We ran PET-MAD-S 1.6+D3(BJ) (machine-learned potential) on substitutional aluminum on the indium site in monoclinic In₄Ga₂As₅Sb (space group No. 3) (1 in every 8 substituted) and found that its ΔE_sub is -0.35 eV.
We ran HSE06 hybrid DFT on triclinic SrB₂SnS₆ (space group No. 2) and found that its theoretical bandgap is 2.13 eV.
When a neutral Cu interstitial in CdZn6S7 (space group C2) (28-atom cell, from the pure elements) is calculated with SG4 (remark: doubtful: it includes the strain energy of another functional's geometry), the defect formation enthalpy ΔHf is 2.55 eV.
We ran GGA-PBEsol on monoclinic InBNP (space group No. 8) and found that its lowest optical phonon frequency at Γ (imaginary shown as negative) is 64.20 cm⁻¹.
We ran GGA-PBEsol on a monoclinic La₆PAs₅(010) slab (space group No. 12) (t_film = 12.9 Å) and found that its surface energy γ is 1.20 J/m².
When tetragonal CoNiIr₂ (space group No. 123) is calculated with GGA-PBEsol, the cell volume per atom is 12.3 Å^3/atom.
We ran HISS on a rhombohedral La₂IrAg(112̄0) slab (space group No. 166) (t_film = 8.4 Å) and found that its vacuum work function is 3.20 eV.
When the (101) surface of CoNi5 (space group P4/mmm) (11.9 Å film) is calculated with r2SCAN meta-GGA, the DOS within ~0.2 eV of EF is 1.000 states/eV per atom, the degree of spin polarisation around EF is -71.64 % and the largest atomic spin magnetic moment is 2.061 μB.
When CsRbZn2P2 (space group P-3m1) is calculated with GGA-PBEsol, the compression modulus is 39 GPa.
We ran r²SCAN+D3(BJ) on In2TeSe (space group P-3m1) and found that its theoretical lowest direct bandgap is 0.627 eV.
We ran r²SCAN+SOC on a neutral V vacancy (site 1 of 7) in V13Pd3 (space group Amm2) (32-atom cell, V-rich) (remark: doubtful: it includes the strain energy of another functional's geometry) and found that its defect formation enthalpy ΔHf is 2.79 eV.
We ran HSE06 hybrid DFT on a neutral oxygen-site vacancy in trigonal RaPtBiO₆ (space group No. 149) (27-site supercell) and found that its DOS within ~0.4 eV of EF is 0.436 states/eV per atom.
We ran HISS on rhombohedral PbHfO₃ (space group No. 148) and found that its theoretical bandgap is 4.33 eV. As measured, PbHfO3 (perovskite, Pbam) has a band gap of 3.4 eV (optical measurement).
We ran r2SCAN meta-GGA on cubic Cs₂RbScF₆ (space group No. 225) and found that its ΔHf is -3.57 eV atom⁻¹.
We ran SevenNet-l3i5 (machine-learned potential) on Hf2Zr2C2SO (space group P2/m) and found that its transverse sound velocity vt of the polycrystalline aggregate is 2.831 km s⁻¹ and its ΘD (elastic) is 392.1 K.
When a neutral native scandium interstitial in tetragonal Sc₄GeSe₃ (space group No. 139) (relative to the pure elements, supercell of 32 atoms) is calculated with DFT-LDA (remark: doubtful: it includes the strain energy of another functional's geometry), the defect formation enthalpy ΔHf is 3.21 eV.
We ran HSE06 hybrid DFT on a (100)-oriented film of AgAl (roughly 9 Å in thickness, a {110} face of the cubic parent, outermost aluminum substituted with indium) and found that its vacuum work function is 4.03 eV.
When BaHfS3 (space group Pnma) is calculated with GGA-PBEsol, the lattice parameter a is 7.025 angstrom, the length of lattice vector b is 9.878 angstrom, the c is 6.924 angstrom, the density ρ is 5.695 g/cc, the mean nearest-neighbor separation is 2.633 angstrom and the minimum atomic pair distance r_min is 2.507 angstrom. Measurements on it find a = 7.015, b = 9.93, c = 7.001 Å (powder X-ray diffraction, on the paper's own axes).
We ran GGA-PBEsol on a neutral In vacancy (site 2 of 3) in Pd6CuIn5 (space group C2/m) (24-atom cell) and found that its DOS within ~0.4 eV of EF is 0.390 states/eV per atom.
When Zr substituting for Hf in MgHf2Ga9 (space group P4/mmm) (1 in 8) is calculated with HSE06 hybrid DFT, the DOS within ~0.4 eV of EF is 0.341 states/eV per atom.
We ran r²SCAN+SOC on a neutral Nb vacancy (site 3 of 3) in Nb3VN4 (space group P3m1) (32-atom cell, from the pure elements) and found that its defect formation enthalpy ΔHf is 3.09 eV.
When a neutral As vacancy in YCu2As2 (space group P-3m1) (30-atom cell) is calculated with rev-vdW-DF2, the DOS within ~0.4 eV of EF is 0.354 states/eV per atom.
When Pd5HgP (space group P4/mmm) is calculated with optB88-vdW, the DOS within ~0.4 eV of EF is 0.419 states/eV per atom.
We ran CHGNet 0.3.0 (machine-learned potential) on triclinic Mn₂ZnGa₉ (space group No. 1) (pair arrangement: intermediate) and found that its E(pair) − E(isolated defects) is 0.018 eV.